Relaxed structures from a DFT study of AlP (F-43m) with Ge on 3.12% of the Al sites (7.6×10²⁰ cm⁻³); periodic array of neutral dopants, at the undoped r2SCAN lattice

They can include metastable forms, forms that only their symmetry keeps from distorting, and reference structures, such as a clean host or a free molecule. Many lattices were held, and may come from another functional.

A doped cell (31 Al, 1 Ge and 32 P atoms), relaxed in r2SCAN on the undoped crystal's lattice:
64
Lattice="10.9567 0 0 0 10.9567 0 0 0 10.9567" pbc="T T T"
Ge 0 0 0
Al 5.478 0 0
Al 8.209 2.748 0.018
Al 0 5.478 0
Al 5.478 5.478 0
Al 2.748 8.209 0.018
P 1.378 1.378 1.378
P 6.843 1.37 1.37
P 4.106 4.106 1.369
P 9.586 4.114 1.37
P 1.37 6.843 1.37
P 6.851 6.851 1.369
P 4.114 9.586 1.37
P 9.578 9.578 1.378
Al 8.209 0.018 2.748
Al 5.476 2.742 2.742
Al 10.939 2.748 2.748
Al 2.742 5.476 2.742
Al 8.215 5.481 2.742
Al 0.018 8.209 2.748
Al 5.481 8.215 2.742
Al 2.748 10.939 2.748
P 4.106 1.369 4.106
P 9.586 1.37 4.114
P 1.369 4.106 4.106
P 6.848 4.109 4.109
P 4.109 6.848 4.109
P 9.588 6.851 4.106
P 1.37 9.586 4.114
P 6.851 9.588 4.106
Al 0 0 5.478
Al 5.478 0 5.478
Al 2.742 2.742 5.476
Al 8.215 2.742 5.481
Al 0 5.478 5.478
Al 5.478 5.478 5.478
Al 2.742 8.215 5.481
Al 8.215 8.215 5.476
P 1.37 1.37 6.843
P 4.109 4.109 6.848
P 6.848 6.848 6.848
P 9.586 9.586 6.843
P 6.851 1.369 6.851
P 9.588 4.106 6.851
P 1.369 6.851 6.851
P 4.106 9.588 6.851
Al 2.748 0.018 8.209
Al 0.018 2.748 8.209
Al 5.481 2.742 8.215
Al 2.742 5.481 8.215
Al 8.215 5.476 8.215
Al 5.476 8.215 8.215
Al 10.939 8.209 8.209
Al 8.209 10.939 8.209
P 4.114 1.37 9.586
P 9.578 1.378 9.578
P 1.37 4.114 9.586
P 6.851 4.106 9.588
P 9.586 6.843 9.586
P 4.106 6.851 9.588
P 1.378 9.578 9.578
P 6.843 9.586 9.586
Al 2.748 2.748 10.939
Al 8.209 8.209 10.939
